Formula; Space group; Case; Method; Remark; Result; measured
ScFeO3; R32; Hf substituting for Sc, 1 in 8; DFT (PBE); not the ground state; "total spin moment m_s of the cell 35 μB; largest atomic spin magnetic moment 3.970 μB"; -
CrB-type vanadium monoboride; Cmcm; -; DFT (PBE); -; atomic volume 9.1 Å^3/atom; volume = 9.16 Å³/atom (295 K, diffraction)
periclase (magnesium oxide); -; P atom occupying an O lattice site (P(O)), 1-in-16 replacement; DFT (PBEsol); -; "a 4.308 Å; mean dopant–neighbour distance over the 6 closest atoms 2.335 Å; change in cell volume per atom 7.143 %"; -
MoSeTe; P-6m2; neutral F interstitial, 24-atom cell, from the pure elements; rev-vdW-DF2; -; E_f -0.57 eV; -
antimony trisulfide (Sb2S3); Pnma; freestanding sheet, 1 layer thick; PET-OMAD-S+D3(BJ) (machine-learned potential); -; cleavage energy 0.82 J m⁻²; -
BiSbS3; P21/m; -; LDA (VWN); doubtful; hole effective mass m_h* harmonically averaged over directions 0.368 m0; -
hcp Zn; P63/mmc; -; DFT (PBE); -; c-axis resistivity–mean free path product 8.598 10⁻¹⁶ Ω m²; -
Mo2S3Se; P3m1; neutral antisite Mo on the S sublattice (Mo(S)) (site 3 of 3), 24 atoms/cell; r2SCAN meta-GGA; doubtful; "total spin moment m_s of the cell 2 μB; largest atomic spin magnetic moment 1.839 μB"; -
GaBSb2(11-20); R3m; t_film = 8.0 Å; WC; -; electron affinity 4.21 eV; -
CdHgZn2S4; P3m1; neutral Zn-on-Cd antisite, 32-atom cell; DFT (PBEsol); -; "average displacement of first-nearest-neighbor atoms away from the defect site -0.146 Å; maximum host-atom displacement Δr_max 0.206 Å"; -
Sn3GeO8; Immm; neutral Sn vacancy (site 2 of 2), 24-atom cell, from the pure elements; SevenNet-l3i5 (machine-learned potential); -; E_f 11.23 eV; -
SnGeO4; Cmmm; neutral F interstitial (F(i)), 24 atoms/cell; PBE+D3(BJ); -; "total spin moment m_s of the cell 1 μB; largest atomic spin magnetic moment 0.758 μB"; -
In2GaAlSb2As2; Cm; -; DFT (PBEsol); -; mixing energy relative to In2GaAlSb4 and In2GaAlAs4 in the Cm structure 17.38 meV atom⁻¹; -
RuAl2N3(010); Pmmn; t_film = 8.3 Å; DFT (PBEsol); -; surface formation energy 1.41 J m⁻²; -
MgCdTe2; R3m; -; DFT (PBEsol); -; "a 4.568 Å; lattice parameter c 22.30 Å; mass per unit volume 4.845 g/cm3; average nearest-neighbour interatomic distance 2.790 Å; minimum nearest-neighbour distance 2.784 Å"; -
Rb2O; R-3m; (10-11) surface, 14.6 Å film; DFT (PBE); -; surface formation energy 0.16 J m⁻²; -
CsFeS2; Imm2; P substituting for S (6-fold site), 1 in 16; r2SCAN+rVV10; -; "total spin moment m_s of the cell 1 μB; largest atomic spin magnetic moment 3.269 μB"; -
Sr2PbO4-type cadmium stannate(010); -; t_film = 5.0 Å; PET-MAD-S 1.6 (machine-learned potential); -; surface formation energy 1.10 J m⁻²; -
rock-salt niobium carbide; Fm-3m; neutral Nb-site vacancy (V(Nb)), 54 atoms/cell; DFT-LDA; -; N(E) within ~0.4 eV of E_F 0.338 states/eV per atom; -
WSiO4; I41md; -; MACE-MPA-0 (machine-learned potential); -; atomic volume 10.2 Å^3/atom; -
HfSSe; P3m1; sheet, 2 layers; PBE0@PBE; -; ionization energy 6.50 eV; -
W2MoC3; P-6m2; -; DFT (PBEsol); -; N(E) within ~0.4 eV of E_F 0.183 states/eV per atom; -
CaAl2PbSi; P3m1; -; DFT (PBE); -; N(E) within ~0.2 eV of E_F 0.255 states/eV per atom; -
rock-salt zirconium nitride; -; neutral C interstitial (C(i)), supercell of 32 atoms, under nitrogen-rich conditions; r2SCAN meta-GGA; -; E_f 4.03 eV; -